Computed values

compound; symmetry; case; observed; theory; V/N [Å³ per atom]
B1 BrNa; -; -; volume = 26.64 Å³/atom (diffraction); GGA-PBE; 27.6
MgZn₂Te₃ (magnesium zinc telluride); I4̄m2; -; -; GGA-PBE; 31.0
AlBN₂; P4̄m2; +1.5% biaxial strain in the (001) plane; -; PET-MAD-S 1.6 (machine-learned potential); 8.2
intermetallic NbW₂; I4/mmm; -; -; GGA-PBEsol; 16.2